DFT results

With DFT-r2SCAN, we obtain for Ti3FeIrGa3 (P-6) a computed band gap of 0.00 eV.
Calculations on Sn3Si5GeC3 (Cm) (+1.5% biaxial strain in the (001) plane) with DFT-r2SCAN yield a computed band gap of 0.00 eV.
Calculations on Nb$_{2}$S$_{5}$ (P2$_{1}$/m, #11) with DFT-r2SCAN yield a computed band gap of 0.73 eV.
With PBEsol+SOC, we obtain for Ca$_{4}$GaSb (P4/mmm, #123) a computed band gap of 0.00 eV.
With DFT-HSE06, we obtain for HfTi3C4 (Cmmm) a computed band gap of 0.00 eV.
Calculations on ordered In$_{0.5}$Al$_{0.5}$Te (Pnma, #62) with TASK yield a computed band gap of 0.36 eV.
Calculations on SnHfSiGeO7 (P1) (-3.6% uniaxial strain along [001]) with DFT-HSE06 yield a computed band gap of 4.12 eV.
With DFT-PBEsol, we obtain for molybdenum phosphide (MoP) (P$\bar{6}$m2, #187) (+3% (11$\bar{2}$0) biaxial strain) a computed band gap of 0.00 eV. Measurements on unstrained MoP (P-6m2) find a band gap of 0 eV (a metal, no gap).
Calculations on GaTi$_{2}$Zn$_{3}$ (Pmm2, #25) with DFT-HSE06 yield a computed band gap of 0.00 eV.
With SCAN, we obtain for BaLi$_{2}$Sb$_{2}$Sr (P$\bar{3}$m1, #164) a computed band gap of 0.99 eV.
With DFT-HSE06, we obtain for LiSrP (P-6m2) a computed band gap of 1.44 eV.
With r²SCAN+SOC, we obtain for NbB2 (Pmmn) a computed band gap of 0.00 eV. Experiment gives NbB2 (phase not stated) a band gap of 0 eV (metallic, no gap).